We ran DFT-r2SCAN on RuCo2NiSi8 (space group Cm) (at 4 GPa) and found that its cell length a is 12.64 angstrom, its b-axis lattice constant is 3.752 angstrom, its c is 6.614 angstrom, its ρ is 5.385 g/cm^3, its ⟨d$_{NN}$⟩ is 2.293 angstrom and its shortest bond length from Ru to its first coordination sphere is 2.386 angstrom.
We ran DFT-PBE on ordered In$_{0.5}$Ga$_{0.5}$As$_{0.25}$Sb$_{0.75}$ (space group R3m) and found that its cell length a is 4.469 angstrom, its c is 43.94 angstrom, its ρ is 5.304 g/cm^3 and its ⟨d$_{NN}$⟩ is 2.687 angstrom.
When CoPtSi$_2$ (space group Pmc2$_1$) is calculated with DFT-PBEsol, the cell length a is 3.369 angstrom, the b-axis lattice constant is 5.891 angstrom, the c is 5.264 angstrom, the ρ is 9.859 g/cm^3, the ⟨d$_{NN}$⟩ is 2.291 angstrom and the shortest bond length from Co to its first coordination sphere is 2.258 angstrom.
When h-TiAl$_2$ (uniaxially strained by +2.4% along [100]) is calculated with DFT-PBE, the cell length a is 4.028 angstrom, the b-axis lattice constant is 12.11 angstrom, the c is 3.978 angstrom, the ρ is 3.486 g/cm^3, the ⟨d$_{NN}$⟩ is 2.743 angstrom and the shortest bond length from Ti to its first coordination sphere is 2.740 angstrom. Measurements on TiAl2 (Cmmm) find a = 3.959, b = 12.094, c = 4.032 Å (diffraction, on the paper's own axes). Measurements on unstrained TiAl2 (I41/amd) find a density of 3.512 g/cm³ (X-ray density).
We ran DFT (LDA) on PtZnAl$_4$ (space group I422) (uniaxially strained by -0.8% along [001]) and found that its cell length a is 6.139 angstrom, its c is 4.927 angstrom, its ρ is 6.588 g/cm^3, its ⟨d$_{NN}$⟩ is 2.578 angstrom, its shortest bond length from Zn to its first coordination sphere is 2.464 angstrom and its first-shell Zn bond distance (max.) is 2.635 angstrom.
When HfTiBr5Cl3 (space group P1) is calculated with PBE+D3(BJ), the cell length a is 6.202 angstrom, the b-axis lattice constant is 6.363 angstrom, the c is 7.664 angstrom, the ρ is 4.171 g/cm^3, the ⟨d$_{NN}$⟩ is 2.411 angstrom and the shortest bond length from Cl to its first coordination sphere is 2.190 angstrom.
We ran rev-vdW-DF2 on Ge$_2$BiSb$_3$Te$_8$ (space group Pm) (biaxial ε$_∥$ = -1%, (001) plane) and found that its cell length a is 7.382 angstrom, its b-axis lattice constant is 4.251 angstrom, its c is 14.19 angstrom, its ρ is 6.592 g/cm^3, its ⟨d$_{NN}$⟩ is 2.973 angstrom and its shortest bond length from Ge to its first coordination sphere is 2.831 angstrom.
When TaWO$_4$ (space group P-6m2) (biaxial ε$_∥$ = +1.5%, (0001) plane) is calculated with rVV10, the cell length a is 2.973 angstrom, the c is 9.737 angstrom, the ρ is 9.554 g/cm^3, the ⟨d$_{NN}$⟩ is 2.096 angstrom, the shortest bond length from W to its first coordination sphere is 2.100 angstrom and the first-shell W bond distance (max.) is 2.100 angstrom.
When rhombohedral WS$_2$ (uniaxially strained by -1.6% along [11-20]) is calculated with PBE+D3(BJ), the cell length a is 3.152 angstrom, the c is 18.16 angstrom, the ρ is 7.981 g/cm^3, the ⟨d$_{NN}$⟩ is 2.399 angstrom, the shortest bond length from W to its first coordination sphere is 2.399 angstrom and the first-shell W bond distance (max.) is 2.412 angstrom. Experiment gives unstrained WS2 (3R, R3m) a = 3.16, c = 18.45 Å and a density of 7.73 g/cm³.
When monoclinic BaBiO3 (space group C2/m) (-1% uniaxial strain along [010]) is calculated with DFT-r2SCAN, the cell length a is 10.66 angstrom, the b-axis lattice constant is 6.089 angstrom, the c is 6.231 angstrom, the ρ is 7.939 g/cm^3, the ⟨d$_{NN}$⟩ is 2.257 angstrom and the shortest bond length from Bi to its first coordination sphere is 2.121 angstrom. As measured, BaBiO3 (perovskite, C2/m) has a = 4.354 Å (pseudo-cubic cell parameter of monoclinic crystal, powder x-ray diffraction, on the paper's own axes). As measured, unstrained BaBiO3 (orthorhombic) has a density of 7.88 g/cm³.
We ran DFT-PBEsol on PrCoMnSi$_2$ (space group I-4m2) and found that its cell length a is 3.956 angstrom, its c is 9.443 angstrom, its ρ is 6.987 g/cm^3 and its ⟨d$_{NN}$⟩ is 2.429 angstrom.
We ran DFT-r2SCAN on ordered ZnGe$_{0.5}$Si$_{0.5}$N$_2$ (space group P2$_1$) and found that its cell length a is 5.346 angstrom, its b-axis lattice constant is 5.101 angstrom, its c is 6.350 angstrom, its ρ is 5.515 g/cm^3, its ⟨d$_{NN}$⟩ is 1.840 angstrom and its β (conventional cell) is 90.26 deg.
When AuAlTi$_2$O$_6$ (space group Pmm2) (P = 5 GPa) is calculated with DFT-PBEsol, the cell length a is 3.327 angstrom, the b-axis lattice constant is 8.679 angstrom, the c is 3.842 angstrom, the ρ is 6.222 g/cm^3, the ⟨d$_{NN}$⟩ is 1.853 angstrom and the shortest bond length from Al to its first coordination sphere is 1.739 angstrom.
We ran DFT-PBE on RuCo$_{11}$ (space group Pmm2) (biaxial ε$_∥$ = -2%, (001) plane) and found that its cell length a is 2.470 angstrom, its b-axis lattice constant is 11.92 angstrom, its c is 4.437 angstrom, its ρ is 9.525 g/cm^3, its ⟨d$_{NN}$⟩ is 2.438 angstrom and its shortest bond length from Co to its first coordination sphere is 2.418 angstrom.
When NbMnB$_4$ (space group Pmmm) (uniaxially strained by +1.5% along [010]) is calculated with DFT-PBEsol, the cell length a is 3.039 angstrom, the b-axis lattice constant is 3.212 angstrom, the c is 5.191 angstrom, the ρ is 6.261 g/cm^3, the ⟨d$_{NN}$⟩ is 1.924 angstrom and the shortest bond length from Mn to its first coordination sphere is 2.332 angstrom.
We ran DFT-r2SCAN on CoPd$_3$Ni$_2$Si$_3$ (space group I-4m2) (P = 3 GPa) and found that its cell length a is 3.904 angstrom, its c is 16.50 angstrom, its ρ is 7.656 g/cm^3, its ⟨d$_{NN}$⟩ is 2.381 angstrom, its shortest bond length from Si to its first coordination sphere is 2.376 angstrom and its first-shell Si bond distance (max.) is 2.394 angstrom.
When sodalite-type Ca$_4$Al$_6$O$_{13}$ is calculated with DFT-PBE, the cell length a is 8.874 angstrom, the ρ is 2.520 g/cm^3, the ⟨d$_{NN}$⟩ is 1.885 angstrom, the shortest bond length from Al to its first coordination sphere is 1.771 angstrom and the first-shell Al bond distance (max.) is 1.771 angstrom. As measured, it has a = 8.821 Å (powder diffraction) and a density of 2.5 g/cm³ (sodalite type, single crystal, directly measured density).
We ran DFT-PBE on TmFeSi$_3$ (space group Cmmm) and found that its cell length a is 3.937 angstrom, its b-axis lattice constant is 20.98 angstrom and its c is 3.956 angstrom.
We ran DFT-PBE on ordered Hf$_{0.5}$Ti$_{0.5}$O$_2$ (space group P2/c) (uniaxially strained by -0.5% along [001]) and found that its cell length a is 4.783 angstrom, its b-axis lattice constant is 5.619 angstrom, its c is 5.055 angstrom, its ρ is 7.103 g/cm^3, its ⟨d$_{NN}$⟩ is 1.942 angstrom and its shortest bond length from Ti to its first coordination sphere is 1.898 angstrom. Measurements on unstrained Hf0.5Ti0.5O2 (Pbcn) find a density of 7.21 g/cm³.
When ordered PtNiGe$_{0.5}$Si$_{1.5}$ (space group Pm) (biaxial ε$_∥$ = +1.6%, (001) plane) is calculated with DFT-PBEsol, the cell length a is 5.406 angstrom, the b-axis lattice constant is 3.561 angstrom, the c is 5.796 angstrom, the ρ is 9.887 g/cm^3, the ⟨d$_{NN}$⟩ is 2.355 angstrom and the shortest bond length from Ni to its first coordination sphere is 2.290 angstrom.
When HfV$_3$O$_8$ (space group Pmmm) (biaxial ε$_∥$ = +3%, (001) plane) is calculated with DFT-PBEsol, the cell length a is 3.046 angstrom, the b-axis lattice constant is 6.726 angstrom, the c is 6.464 angstrom, the ρ is 5.758 g/cm^3, the ⟨d$_{NN}$⟩ is 1.970 angstrom and the shortest bond length from V to its first coordination sphere is 1.922 angstrom.
When PbGe$_2$Se$_3$ (space group P-3m1) (biaxial ε$_∥$ = -0.8%, (0001) plane) is calculated with DFT-PBE, the cell length a is 4.089 angstrom, the c is 10.27 angstrom, the ρ is 6.581 g/cm^3, the ⟨d$_{NN}$⟩ is 2.880 angstrom, the shortest bond length from Se to its first coordination sphere is 2.841 angstrom and the first-shell Se bond distance (max.) is 3.068 angstrom.
We ran DFT-PBEsol on CoCu (space group P6$_3$/mmc) and found that its cell length a is 2.463 angstrom, its c is 8.338 angstrom, its ρ is 9.287 g/cm^3, its ⟨d$_{NN}$⟩ is 2.463 angstrom, its shortest bond length from Cu to its first coordination sphere is 2.463 angstrom and its first-shell Cu bond distance (max.) is 2.523 angstrom.
When ZrMoS$_4$ (space group P2/m) (P = 8 GPa) is calculated with rev-vdW-DF2, the cell length a is 5.419 angstrom, the b-axis lattice constant is 3.302 angstrom, the c is 5.744 angstrom, the ρ is 5.096 g/cm^3, the ⟨d$_{NN}$⟩ is 2.435 angstrom and the shortest bond length from Mo to its first coordination sphere is 2.421 angstrom.
When Ba$_2$SrMn$_6$O$_{15}$ (space group C2/m) is calculated with PBE+U, the cell length a is 16.69 angstrom, the b-axis lattice constant is 3.900 angstrom, the c is 9.232 angstrom and the β (conventional cell) is 103.7 deg.
When hexagonal Ni$_3$N (biaxial ε$_∥$ = -1%, (0001) plane) is calculated with DFT-PBE, the cell length a is 4.562 angstrom, the c is 4.355 angstrom, the ρ is 8.041 g/cm^3, the ⟨d$_{NN}$⟩ is 1.877 angstrom, the shortest bond length from N to its first coordination sphere is 1.877 angstrom and the first-shell N bond distance (max.) is 1.877 angstrom. When unstrained Ni3N (P6322) is measured, a = 4.622, c = 4.306 Å. When unstrained Ni3N (hexagonal, P6322) is measured, the density is 7.66 g/cm³.
We ran DFT-r2SCAN on Ti$_2$CuAl (space group Cmmm) (P = 4 GPa) and found that its cell length a is 5.346 angstrom, its b-axis lattice constant is 7.660 angstrom, its c is 2.862 angstrom, its ρ is 5.278 g/cm^3, its ⟨d$_{NN}$⟩ is 2.673 angstrom and its shortest bond length from Cu to its first coordination sphere is 2.673 angstrom.
We ran DFT-PBEsol on InSn (space group C222) and found that its cell length a is 3.133 angstrom, its b-axis lattice constant is 8.082 angstrom, its c is 16.84 angstrom, its ρ is 7.274 g/cm^3, its ⟨d$_{NN}$⟩ is 3.013 angstrom and its shortest interatomic distance involving Sn is 2.996 angstrom.
When AlBSb$_2$ (space group Pmma) is calculated with rev-vdW-DF2, the cell length a is 7.166 angstrom, the b-axis lattice constant is 4.023 angstrom, the c is 7.270 angstrom, the ρ is 4.458 g/cm^3 and the ⟨d$_{NN}$⟩ is 2.273 angstrom.
When Sr$_2$NiTaO$_6$ (space group Fm-3m) is calculated with PBE+U, the cell length a is 7.974 angstrom.
We ran DFT-PBE on CSi$_3$ (space group R3m) (biaxial ε$_∥$ = -1.2%, (0001) plane) and found that its cell length a is 3.364 angstrom, its c is 17.91 angstrom, its ρ is 2.731 g/cm^3, its ⟨d$_{NN}$⟩ is 2.028 angstrom, its shortest bond length from Si to its first coordination sphere is 1.920 angstrom and its first-shell Si bond distance (max.) is 2.354 angstrom.
When Zr$_4$Co$_2$In$_5$ (space group P2/m) (biaxial ε$_∥$ = +1.5%, (001) plane) is calculated with DFT-PBEsol, the cell length a is 7.545 angstrom, the b-axis lattice constant is 3.303 angstrom, the c is 8.856 angstrom, the ρ is 7.978 g/cm^3, the ⟨d$_{NN}$⟩ is 2.688 angstrom and the shortest bond length from In to its first coordination sphere is 2.769 angstrom.